compound	symmetry	case	method	remark	result	observed
Ca2FeN2	C2/m	-	MS0	not the ground state; doubtful: the average over energy may be far from the value at the Fermi level itself, and can even change the other way	density of states within about 0.2 eV of the Fermi level 0.114 states/eV per atom	-
CsNbN2	Fd-3m	-	HSE06	doubtful: two programs disagree under PBEsol	extinction coefficient at 589 nm 0.000	-
Ca3Mg2Cu2As4	P-3m1	-	r2SCAN	-	hole mass (harmonic mean over directions) 0.163 m_e; median energy of the optical transitions 3.665 eV	-
Ti3ZrO	Pm-3m	-	vdW-DF2	-	bulk modulus 127 GPa	-
Ag2MnGeS4	I-4	parallel spins	OFR2	-	largest spin moment on one atom 4.173 μB	-
Cs2TeCl2Br4	I4/mmm	-	PBEsol	-	hole mass (harmonic mean over directions) 1.294 m_e	-
Ti3RuCoCu	I4/mmm	I4/mmm-ordered, unlike-pair fraction 100%	rev-vdW-DF2	-	magnetic moment 0.08 μB/atom	-
C8H7BrO2	P-1	at a pressure of 8 GPa	DSH	-	theoretical smallest direct gap 3.898 eV	-
HgTa2O6	P42/mnm	-	BEEF-vdW	-	elastic constant C13 135.8 GPa; elastic constant C33 286.3 GPa; elastic constant C44 40.31 GPa; Poisson's ratio (Hill average) 0.342; longitudinal speed of sound in a polycrystal 5.236 km/s; transverse speed of sound in a polycrystal 2.565 km/s	-
A15 Cr3Ir	-	at a pressure of 5 GPa	PBEsol	-	density of states within about 0.2 eV of the Fermi level 1.430 states/eV per atom	-
NaLiRu2Se6	C2	-	r2SCAN	-	mean distance from the Se site to its first shell of neighbours 2.573 Å	-
MnSb2O6	P-31m	-	MS2	-	largest spin moment on one atom 4.564 μB	MnSb2O6 (P321): ordered moment 4.12 μB (for Mn, 6 K, neutron powder diffraction)
MgAu8	I4/mmm	-	PBEsol	-	volume 16.9 Å³/atom	-
Ge2SbTe2Se	Pm	-	rVV10	-	density of states within about 0.4 eV of the Fermi level 0.268 states/eV per atom; shear modulus (Hill average) 10.77 GPa; Young's modulus (Hill average) 28.06 GPa; Poisson's ratio (Hill average) 0.303	-
ScPt2Ni	I4/mmm	-	PBEsol+SOC	-	magnetic moment 0.12 μB/atom	-
WC-type MoC	-	-	PBEsol	-	bulk modulus 371 GPa	-
perovskite RbCaH3	-	+0.8% biaxial strain parallel to (001)	G0W0+BSE	-	binding energy of the lowest direct exciton 0.676 eV; energy of the lowest bright exciton 5.249 eV; refractive index at 589 nm with excitons 1.813	-
Pd5Ag2As	I4/mmm	-	PBEsol+DMFT	-	largest lasting moment of a d shell in the paramagnet 0.031 μB; largest instantaneous moment of a d shell 0.683 μB; mass enhancement of the quasiparticles 1.046	-
GaAl5P5As	P3m1	-	r2SCAN	-	electron effective mass 0.33 m_e	-
ZrTiO4	P-421m	uniaxially strained by +2% along [001]	HSE06	doubtful	electron effective mass 1.24 m_e	-
UH2O4	Cmce	+3% biaxial strain parallel to (100)	r2SCAN+D3(BJ)	-	lowest optical phonon at the zone centre (negative if imaginary) 48.51 cm⁻¹; mean electronic relative permittivity 3.705; long-wavelength refractive index (mean over directions) 1.925	unstrained UH2O4 (β, Pbca): refractive index 1.735 (at 589 nm, least principal value)
Ti15Al6Bi2As	Fmmm	-	PET-MAD-S 1.6 (machine-learned potential)	-	volume 17.0 Å³/atom	-
TiMnPdCd	Pmmm	-	PBEsol	doubtful	lattice constant a 3.550 Å; lattice constant b 4.025 Å; lattice constant c 4.239 Å; density 8.819 g/cm³; mean distance to the nearest neighbour 2.683 Å; shortest distance from Ti to its first shell of neighbours 2.683 Å	-
Sr2YFeO6	Fm-3m	-	HSE06	-	bulk modulus 151 GPa	-